Simulation summary

| Formula | Symmetry | System | Theory | Remark | Result | experiment |
|---|---|---|---|---|---|---|
| In$_6$P$_5$As | C222 | - | SevenNet-0 (machine-learned potential) | - | bulk modulus K 56 GPa | - |
| SnSi5N8 | Pm | - | SCAN | doubtful: it includes the strain energy of another functional's geometry | E$_{form}$ -0.98 eV/atom | - |
| HfGeO$_4$ (hafnium germanate) | Pmmn | - | AM05 | doubtful: it includes the strain energy of another functional's geometry | E$_{form}$ -2.39 eV/atom | - |
| Ru$_2$Hf$_2$AsP | P$\bar{6}$ | +1% equibiaxial strain in (0001) | SevenNet-0 (machine-learned potential) | - | E(ε) − E(0) 1.384 meV/atom; half-trace of the in-plane stress tensor (compression negative) 1.472 GPa | - |
| FeTeS | P2$_1$/c | ε = +2% along [010], all other strain components zero | GGA-PBEsol | doubtful | D(E) averaged from about 0.4 eV below to about 0.4 eV above E$_F$ 0.572 states/eV per atom | - |
| Ni (nickel) | Fm$\bar{3}$m | - | MACE-MPA-0 (machine-learned potential) | - | shear modulus (VRH average) 94.92 GPa; Young's modulus (Voigt–Reuss–Hill average) 248.4 GPa; single-crystal elastic constant C11 290.1 GPa; single-crystal elastic constant C12 179.1 GPa; single-crystal elastic constant C44 136.0 GPa; polycrystalline Poisson's ratio ν (Hill average) 0.308 | shear modulus 75.8 GPa (fcc), Young's modulus 205 GPa (fcc, 288 K), C11 248.1 GPa (fcc, 298 K), C12 147.3 GPa (cubic, single crystal, 298 K), C44 122 GPa (fcc, single crystal), Poisson's ratio 0.3 (fcc, 298 K) |
| NbLi$_2$SbO$_6$ | R3 | - | GGA-PBEsol | - | cell volume per atom 11.2 Å^3/atom | - |
| Al$_3$Ag | P4/mmm | -3% (001) biaxial strain, out-of-plane dimension fixed | PET-OMAD-S (machine-learned potential) | - | E(ε) − E(0) 21.05 meV/atom; half-trace of the in-plane stress tensor (compression negative) -7.562 GPa | - |
| Hg4TeSe3 | P-43m | +3% biaxial strain in the (001) plane | GGA-PBE | - | E(ε) − E(0) 5.728 meV/atom; half-trace of the in-plane stress tensor (compression negative) 0.961 GPa | - |
| Al$_4$NiIr$_2$Mn | Cmmm | - | RPBE | - | magnetization M 0.14 μB/atom | - |
| Sc$_4$Se$_3$S | Pm$\bar{3}$m | - | rev-vdW-DF2 | - | bulk modulus K 91 GPa | - |
| Cs$_4$ClBr$_3$ | Cmmm | - | HSE06@PBE | - | calculated minimum vertical band gap 5.477 eV | - |
| AlIn$_5$Pd$_3$ | P3m1 | - | GGA-PBEsol | doubtful: the k-mesh, or the interpolation on it, may be too coarse | length of lattice vector a 4.391 Å; cell parameter along the c axis 11.12 Å | - |
| Bi$_2$Na$_2$S$_3$Se | Imm2 | uniaxial strain ε = -2.4% along [010] | HSE06@PBE | - | calculated E$_{gap}$ 0.98 eV | - |
| HfAl | P-6m2 | on the lattice of TiAl | GGA-PBE | - | ⟨d$_{NN}$⟩ 2.857 Å; average Hf-site bond length (12 nearest neighbors) 2.867 Å | - |
| Zn$_4$Se$_3$Te | P3m1 | - | GGA-PBEsol | - | E$_{form}$ -0.58 eV/atom | - |
| Sn$_2$Si$_3$ | Cm | - | GGA-PBEsol | - | D(E) averaged from about 0.2 eV below to about 0.2 eV above E$_F$ 0.071 states/eV per atom | - |
| MoAlGeN | P$\bar{6}$m2 | 1.5 GPa | rev-vdW-DF2 | - | length of lattice vector a 2.870 Å; density ρ 6.347 g/cm^3; ⟨d$_{NN}$⟩ 2.362 Å; average Mo-site bond length (3 nearest neighbors) 2.086 Å | - |
| GaSb | P4/mmm | - | PET-OMAD-S (machine-learned potential) | without LO-TO splitting | highest optical phonon frequency at Γ 112 1/cm | GaSb (zinc blende, F-43m): highest zone-centre phonon 225.6 cm⁻¹ (Raman scattering) |
| InB$_7$N$_8$ | Imm2 | - | vdW-DF | doubtful: it includes the strain energy of another functional's geometry | E$_{form}$ -0.65 eV/atom | - |
| Se (selenium) | P3$_1$21 | - | PBE+D3(BJ) | - | cell volume per atom 24.2 Å^3/atom | volume 27.10 Å³/atom (diffraction) |
| delta-molybdenum mononitride | P6$_3$mc | +1% equibiaxial strain in (0001) | GGA-PBE | - | length of lattice vector a 5.803 Å; cell parameter along the c axis 5.638 Å; density ρ 8.886 g/cm^3; ⟨d$_{NN}$⟩ 2.154 Å; shortest Mo–X distance (X in the first shell) 2.141 Å; longest Mo bond length in the first coordination shell 2.234 Å | unstrained MoN (hexagonal): density 9.18 g/cm³ (theoretical (full) density); unstrained MoN (hexagonal, N superlattice, P63mc): a = 5.725, c = 5.608 Å |
| AlIn$_2$Lu | P4/mmm | - | PET-MAD-S 1.6 (machine-learned potential) | - | minimum optical phonon frequency ω$_{min}$ at the Γ point (imaginary modes negative) 90.48 1/cm | - |
| VAg$_3$Ca$_2$O$_6$ | Fddd | - | PBE+U | - | length of lattice vector a 6.871 Å; b lattice parameter 9.527 Å; cell parameter along the c axis 19.35 Å | - |